| compound | symmetry | case | theory | remark | result | experimental value |
|---|---|---|---|---|---|---|
| α-Ga4GeO8 | C2/m | - | GFN1-xTB (tight binding) | - | mean atomic volume 11.5 Å^3/atom | volume = 10.84 Å³/atom (diffraction) |
| YScN2 | P4/mmm, #123 | - | HSE | - | calculated band gap 0.96 eV | - |
| MoSi2-type Au2Al | - | -3% axial strain in the [001] direction | PET-OMat-S (machine-learned potential) | - | mean atomic volume 16.7 Å^3/atom | - |
| Ta2NbSi6 | C222, #21 | (001) plane strained biaxially by -2% | r²SCAN | - | electronic density of states near the Fermi level (within about 0.2 eV) 0.340 states/eV per atom; E_strain 16.63 meV per atom; average in-plane normal stress (+ tensile, − compressive) -9.497 GPa | - |
| PdNi3In2 | P-6m2, #187 | - | PET-OMat-S (machine-learned potential) | - | formation energy per atom -0.11 eV atom⁻¹ | - |
| HgZn2SeTe2 | P3m1, #156 | - | Stillinger-Weber (force field) | without LO-TO splitting | highest Γ-point phonon frequency 304 cm^-1 | - |
| B2 RuAl | - | at 4 GPa | PET-OMat-S (machine-learned potential) | - | mean atomic volume 13.3 Å^3/atom | RuAl (Pm-3m) at ambient pressure: volume = 13.39 Å³/atom (diffraction) |
| TaWS2Se2 | P-6m2, #187 | - | PBE+D3(BJ) | - | mean atomic volume 19.3 Å^3/atom | - |
| CaPbRu2O6 | P4/mmm | - | MACE-MPA-0 (machine-learned potential) | - | C44 49.98 GPa; Poisson's ratio (Hill) 0.379; polycrystalline longitudinal sound velocity 5.646 km/s; transverse sound velocity vt of the polycrystalline aggregate 2.495 km/s; Debye temperature derived from elastic moduli 361.0 K | - |
| ordered Mg0.75Zn0.25O | P4/mmm, #123 | - | revPBE | doubtful: it includes the strain energy of another functional's geometry | structural energy difference relative to the R-3m form -1.29 meV per atom | - |
| ordered Cd0.5Hg0.5Cl2 | C2/m, #12 | - | PET-MAD-S 1.6+D3(BJ) (machine-learned potential) | - | formation energy per atom -1.12 eV atom⁻¹ | - |
| Nb4TaN5 | I4/mmm | - | MACE-MPA-0 (machine-learned potential) | - | formation energy per atom -0.96 eV atom⁻¹ | - |
| Fe2PtNi2 | Cm, #8 | - | GGA-PBEsol | - | shortest Ni–neighbor distance in the first coordination shell 2.444 Å; first-shell Ni bond distance (max.) 2.630 Å | - |
| GaInPSb | R3m | -1.6% uniaxial strain along [0001] | rev-vdW-DF2 | - | E_strain 2.275 meV per atom; uniaxial stress σ (positive in tension) -1.495 GPa | - |
| GeSi5 | I-4m2, #119 | - | GW (G0W0@PBE) | - | calculated band gap 1.02 eV | - |
| TiAl2 | Fm-3m, #225 | at the lattice parameters of PtAl2 | GGA-PBEsol | without LO-TO splitting | highest Γ-point phonon frequency 387 cm^-1 | - |
| ScBN2 | P3m1, #156 | - | HSE | - | calculated band gap 3.16 eV | - |
| SrZrO3 | Pnma | -1% uniaxial strain along [010] | GGA-PBEsol | - | conduction-band effective mass 0.67 m₀ | - |
| Ti3Nb | Amm2, #38 | - | rev-vdW-DF2 | doubtful: it relaxed to a cell whose proportions differ from the given one's by over 8% | formation energy per atom 0.04 eV atom⁻¹ | - |
| delta-TaN | - | - | GGA-PBEsol | doubtful | electronic density of states near the Fermi level (within about 0.2 eV) 0.383 states/eV per atom | - |
| ordered CdS0.6Se0.2Te0.2 | Imm2, #44 | - | SCAN | - | calculated band gap 0.82 eV | - |
| SnCO4 | P2 | - | WC | doubtful: it includes the strain energy of another functional's geometry | formation energy per atom -1.14 eV atom⁻¹ | - |
| Ge4Si | Imma | - | GGA-PBEsol | - | a 3.978 Å; b 3.980 Å; cell parameter along the c axis 27.99 Å; volumetric mass density 4.774 g/cc; mean nearest-neighbor separation 2.426 Å; shortest Si–neighbor distance in the first coordination shell 2.381 Å | - |
| RuIr | P4/mmm | +2.25% biaxial strain in the (001) plane | r²SCAN | - | electronic density of states near the Fermi level (within about 0.2 eV) 0.941 states/eV per atom; average Fermi velocity 6.832 10⁵ m/s; E_strain 25.10 meV per atom; average in-plane normal stress (+ tensile, − compressive) 13.04 GPa | - |